Simulation summary

formula & space group & system & theory & remark & result & experiment \\
\hline
Br$_3$CaK & R$\bar{3}$ & neutral Br-on-Ca antisite defect (BrCa), 30 atoms/cell & hybrid DFT (HSE06) & - & calculated widest band gap in the vicinity of the Fermi level 3.730 eV; calculated ε(lowest unoccupied) − ε(highest occupied) 1.504 eV; total spin magnetic moment of the cell 3 μB; max. atomic spin moment m$_s$ 1.086 μB & - \\
GeS2 & I-42d & Pt substituting for Ge, 1 in 10 & DFT (r2SCAN) & - & calculated widest band gap in the vicinity of the Fermi level 0.825 eV; calculated ε(lowest unoccupied) − ε(highest occupied) 0.513 eV & undoped GeS2 (phase not stated): band gap = 3.4 eV \\
In5Al3P3As5 & Pm & - & PBEsol0 & - & calculated widest band gap in the vicinity of the Fermi level 2.071 eV; calculated ε(lowest unoccupied) − ε(highest occupied) 2.071 eV & - \\
I$_4$Te & P$\bar{1}$ & - & DD-PBE0 & - & calculated widest band gap in the vicinity of the Fermi level 1.710 eV; calculated ε(lowest unoccupied) − ε(highest occupied) 1.710 eV & - \\
BiAs3S6 & P21/m & Te substituting for S (site 1 of 6), 1 in 24 & rev-vdW-DF2 & - & calculated widest band gap in the vicinity of the Fermi level 0.812 eV; calculated ε(lowest unoccupied) − ε(highest occupied) 0.812 eV & - \\
FInO$_4$W & C2/m & neutral W monovacancy (VW), 42 atoms/cell & hybrid DFT (HSE06) & - & calculated widest band gap in the vicinity of the Fermi level 2.549 eV; calculated ε(lowest unoccupied) − ε(highest occupied) 2.549 eV; total spin magnetic moment of the cell 6 μB; max. atomic spin moment m$_s$ 1.639 μB & - \\
β-Ga2Se3 & Cc & Ni substituting for Ga (site 2 of 2), 8.33% Ni & hybrid DFT (HSE06) & doubtful & calculated widest band gap in the vicinity of the Fermi level 0.614 eV & undoped Ga2Se3 (β, Cc): band gap = 2.04 eV (77 K, indirect, electroabsorption) \\
Na2LiRhH6 & Fm-3m & neutral Li vacancy, 40-atom cell & DFT (r2SCAN) & - & calculated widest band gap in the vicinity of the Fermi level 3.144 eV; calculated ε(lowest unoccupied) − ε(highest occupied) 0.000 eV & - \\
scheelite-type O$_4$ScV & I4$_1$/a & - & HSE12 & - & calculated widest band gap in the vicinity of the Fermi level 4.676 eV; calculated ε(lowest unoccupied) − ε(highest occupied) 4.676 eV & O4ScV (I41/amd): optical gap = 3.49 eV (77 K, lowest band of the luminescence excitation spectrum) \\
2H-CuO$_2$Y & - & Si incorporated on the Cu sublattice (SiCu), doped with 12.5% silicon & HSEsol & doubtful & calculated widest band gap in the vicinity of the Fermi level 0.770 eV & undoped CuO2Y (phase not stated): optical gap = 3.5 eV \\
MnC2N2S2 & P-1 & - & DFT (LDA) & - & calculated widest band gap in the vicinity of the Fermi level 0.660 eV; calculated ε(lowest unoccupied) − ε(highest occupied) 0.660 eV & MnC2N2S2 (C2/m): band gap = 4.2 eV (powder, diffuse reflectance) \\
Cu2CdSnTe4 & I-42m & Ge substituting for Cd, 1 in 4 & hybrid DFT (HSE06) & doubtful: the result may have an error that comes from the set-up or the analysis & calculated widest band gap in the vicinity of the Fermi level 0.222 eV; calculated ε(lowest unoccupied) − ε(highest occupied) 0.222 eV & - \\